Computed values

| Formula | Space group | Case | Functional | Remark | Result | experiment |
|---|---|---|---|---|---|---|
| triclinic InGa₃TeSe₃ | P1, no. 1 | - | r2SCAN+D3(BJ) | - | lattice constant a 3.887 Å; lattice constant b 6.744 Å; lattice constant c 8.680 Å | - |
| orthorhombic SrCuO₂ | - | Zr incorporated on the Cu sublattice (ZrCu), 1/8 substitution | r²SCAN | - | lattice constant a 3.580 Å; lattice constant b 16.32 Å; lattice constant c 4.002 Å; mean distance from the doped site to its 4 nearest neighbours 2.046 Å; change in volume per atom 2.165 % | - |
| tetragonal Ta₄N₅ | I4/m, no. 87 | Fe incorporated on the Ta sublattice (FeTa), 1/16 substitution | r²SCAN | - | lattice constant a 6.861 Å; lattice constant c 4.255 Å; mean distance from the doped site to its 6 nearest neighbours 2.199 Å; change in volume per atom -0.344 % | - |
| In4Ga2P3As3 | Pm | Mg substituting for Ga (next to 1 As and 3 P), 1 in 4 | r²SCAN | - | lattice constant a 7.166 Å; lattice constant b 4.153 Å; lattice constant c 10.26 Å; mean distance from the doped site to its 4 nearest neighbours 2.538 Å; change in volume per atom 1.043 % | - |
| Ti2Mo2S7Te | P3m1 | - | r2SCAN+D3(BJ) | - | lattice constant a 3.254 Å; lattice constant c 25.15 Å | - |
| Sr2Ir2InSi | P4mm | - | r²SCAN | - | lattice constant a 4.348 Å; lattice constant c 7.731 Å | - |
| tetragonal HfNi₂Si₂ | I4/mmm, no. 139 | In incorporated on the Si sublattice (InSi), 1/10 substitution | r²SCAN | - | lattice constant a 3.766 Å; lattice constant c 9.724 Å; mean distance from the doped site to its 5 nearest neighbours 2.462 Å; change in volume per atom 3.385 % | - |
| Ge5Si9C2 | Pm | In substituting for Si (site 4 of 9), 1 in 18 | r²SCAN | - | lattice constant a 6.460 Å; lattice constant b 3.721 Å; lattice constant c 12.47 Å; mean distance from the doped site to its 4 nearest neighbours 2.527 Å; change in volume per atom 1.707 % | - |
| triclinic LaPdAuSn₂ | P-1, no. 2 | - | r²SCAN | - | lattice constant a 4.663 Å; lattice constant b 4.683 Å; lattice constant c 10.74 Å | - |
| monoclinic Y₃RuI₃ | P2₁/m, no. 11 | Ta incorporated on the Y sublattice (TaY) (12-fold site), 1/12 substitution | r²SCAN | - | lattice constant a 8.802 Å; lattice constant b 4.205 Å; lattice constant c 12.39 Å; mean distance from the doped site to its nearest neighbour 2.335 Å; change in volume per atom 0.216 % | - |
| triclinic BaCrP₂O₇ | P-1, no. 2 | - | HSE | - | lattice constant a 5.359 Å; lattice constant b 7.498 Å; lattice constant c 7.608 Å | a = 5.382, b = 7.271, c = 7.589 Å (diffraction, on the paper's own axes) |
| monoclinic ScIn₃S₆ | P2₁/m, no. 11 | - | r²SCAN | - | lattice constant a 10.66 Å; lattice constant b 3.800 Å; lattice constant c 11.12 Å | - |
| delafossite copper gallium oxide | R-3m, no. 166 | Te incorporated on the Cu sublattice (TeCu), Te doping level: 14.3% | r²SCAN | - | lattice constant a 2.973 Å; lattice constant c 17.64 Å; mean distance from the doped site to its 2 nearest neighbours 2.114 Å; change in volume per atom 2.526 % | - |
| La2Co5B4 | Fmmm | Fe substituting for Co (site 2 of 3), 1 in 15 | r²SCAN | - | lattice constant a 5.177 Å; lattice constant b 9.560 Å; lattice constant c 10.64 Å; mean distance from the doped site to its 4 nearest neighbours 2.019 Å; change in volume per atom 0.016 % | - |
| Ti2MoAlC2 | P63mc | Ga substituting for Al, 1 in 8 | r²SCAN | - | lattice constant a 3.042 Å; lattice constant c 18.48 Å; mean distance from the doped site to its 12 nearest neighbours 2.930 Å; change in volume per atom -0.103 % | - |
| monoclinic Sr₂HfSnO₆ | P2₁/c, no. 14 | - | r²SCAN | - | lattice constant a 5.746 Å; lattice constant b 5.762 Å; lattice constant c 9.949 Å | - |
| rhombohedral Hf₂TaSe₆ | R-3, no. 148 | - | r2SCAN+D3(BJ) | - | lattice constant a 6.324 Å; lattice constant c 18.66 Å; density 7.797 g/cm³; mean distance to the nearest neighbour 2.617 Å; mean spacing of the layers 6.220 Å | - |
| LiLa2FeO6 | R-3 | Br substituting for Fe, 1 in 4 | r²SCAN | not the ground state | lattice constant a 5.493 Å; lattice constant c 13.19 Å; mean distance from the doped site to its 6 nearest neighbours 1.961 Å; change in volume per atom 2.494 % | - |
| Ag2SiSe3 | P21/c | - | r²SCAN | - | lattice constant a 6.861 Å; lattice constant b 6.968 Å; lattice constant c 13.84 Å; β of the conventional cell 117.8 ° | - |
| monoclinic Pt₂SSe₃ | Pm, no. 6 | - | HSE06+D3 | - | lattice constant a 8.233 Å; lattice constant b 3.667 Å; lattice constant c 8.211 Å; density 9.000 g/cm³; mean distance to the nearest neighbour 2.447 Å; β of the conventional cell 101.2 ° | - |
| trigonal La₆RhCo₂ | P-31m, no. 162 | - | r²SCAN | - | lattice constant a 7.119 Å; lattice constant c 6.713 Å; density 5.942 g/cm³; mean distance to the nearest neighbour 2.771 Å; shortest distance between two atoms 2.761 Å | - |
| InGa2TeSe2 | Cm | - | r2SCAN+D3(BJ) | - | lattice constant a 20.51 Å; lattice constant b 3.939 Å; lattice constant c 8.706 Å; density 5.295 g/cm³; mean distance to the nearest neighbour 2.530 Å; β of the conventional cell 105.7 ° | - |
| tetragonal InAl₂P₂Sb | I-4m2, no. 119 | - | HSE | - | lattice constant a 4.123 Å; lattice constant c 17.58 Å; density 3.917 g/cm³; mean distance to the nearest neighbour 2.476 Å; shortest distance between two atoms 2.420 Å | - |
| rhombohedral CaNi₄O₈ | R-3m, no. 166 | Pd incorporated on the Ni sublattice (PdNi) (site 1 of 2), 1/8 substitution | GGA-PBEsol | - | lattice constant a 5.733 Å; lattice constant c 16.45 Å; mean distance from the doped site to its 6 nearest neighbours 1.978 Å; change in volume per atom 1.842 % | - |
| trigonal Ca₉Sn₃O₂ | P-3m1, no. 164 | As incorporated on the Sn sublattice (AsSn) (site 2 of 2), 1/6 substitution | r²SCAN | - | lattice constant a 6.865 Å; lattice constant c 8.417 Å; mean distance from the doped site to its 12 nearest neighbours 3.434 Å; change in volume per atom -1.502 % | - |
| monoclinic Sr₂HgPBi | P2₁/m, no. 11 | - | r²SCAN | - | lattice constant a 7.965 Å; lattice constant b 4.592 Å; lattice constant c 9.414 Å | - |
| tetragonal HfNbO₄ | P-42₁m, no. 113 | N incorporated on the O sublattice (NO) (next to 2 Hf and 1 Nb), 1/16 substitution | r²SCAN | - | lattice constant a 4.819 Å; lattice constant c 6.327 Å; mean distance from the doped site to its 3 nearest neighbours 2.022 Å; change in volume per atom 0.072 % | - |
| Ge5Si | P2/m | - | r²SCAN | - | lattice constant a 6.892 Å; lattice constant b 3.983 Å; lattice constant c 9.748 Å | - |
| orthorhombic SnClI | Pnma, no. 62 | Br incorporated on the Cl sublattice (BrCl), 1/8 substitution | r2SCAN+rVV10 | - | lattice constant a 8.577 Å; lattice constant b 4.384 Å; lattice constant c 10.22 Å; mean distance from the doped site to its 3 nearest neighbours 2.976 Å; change in volume per atom 1.292 % | - |
| chalcopyrite cadmium silicon phosphide | - | Ga incorporated on the Cd sublattice (GaCd), Ga doping level: 25% | r²SCAN | - | lattice constant a 5.687 Å; lattice constant c 10.27 Å; mean distance from the doped site to its 4 nearest neighbours 2.428 Å; change in volume per atom -2.269 % | - |
| monoclinic SnTiO₃ | P2₁/m, no. 11 | - | HSE | - | lattice constant a 6.440 Å; lattice constant b 3.663 Å; lattice constant c 6.830 Å; density 4.754 g/cm³; mean distance to the nearest neighbour 1.876 Å; β of the conventional cell 111.5 ° | - |
| monoclinic Ga₃Al₄N₇ | C2/m, no. 12 | Pb incorporated on the Al sublattice (PbAl) (site 2 of 2), 1/16 substitution | r²SCAN | - | lattice constant a 9.312 Å; lattice constant b 4.174 Å; lattice constant c 6.585 Å; mean distance from the doped site to its 6 nearest neighbours 2.270 Å; change in volume per atom 3.512 % | - |